Simulation summary

monoclinic HfO2 [P21/c] / MS2 / formation energy from the elements: -3.57 eV per atom [observed: formation enthalpy -1144 kJ/mol (monoclinic)]
KNbO3 [Pm-3m] / optB86b-vdW / formation energy from the elements: -2.73 eV per atom [observed: KNbO3 (orthorhombic perovskite, Amm2): formation enthalpy -1336 kJ/mol (powder, 298 K, oxide melt solution calorimetry with thermochemical cycle)]
B2 ScRh [Pm-3m] / AM05 / formation energy from the elements: -0.97 eV per atom [observed: formation enthalpy -189 kJ/mol, or -0.979 eV/atom]
bowieite (dirhodium trisulfide) / r2SCAN / formation energy from the elements: -0.63 eV per atom [observed: formation enthalpy -243 kJ/mol (orthorhombic, 298 K)]